O5V2 [Cmcm, #63] was studied in r2SCAN+rVV10, where its average volume per atom equals 12 Å3/atom. Measurements on O5V2 (Pmmn) find a volume of 12.65 Å³/atom (diffraction). Within r2SCAN+rVV10, Ag3ScTe5Zr [C2/m, #12] is found to have an average volume per atom of 26 Å3/atom. CaSi2Sr4 [P2_1/m, #11] was studied in r2SCAN meta-GGA, where its average volume per atom equals 35 Å3/atom. AlAsIn2P2 [R-3m, #166] was studied in r2SCAN+rVV10, where its average volume per atom equals 25 Å3/atom. Si3W4 [I4/mmm, #139] was studied in r2SCAN meta-GGA, where its average volume per atom equals 14 Å3/atom. GaSb3SnZn [P222_1, #17] was studied in r2SCAN+rVV10, where its average volume per atom equals 30 Å3/atom. Within r2SCAN+rVV10, Bi4ScSi [P4/nmm, #129] is found to have an average volume per atom of 29 Å3/atom. Within r2SCAN meta-GGA, Si2SnZr6 [P-62m, #189] is found to have an average volume per atom of 21 Å3/atom.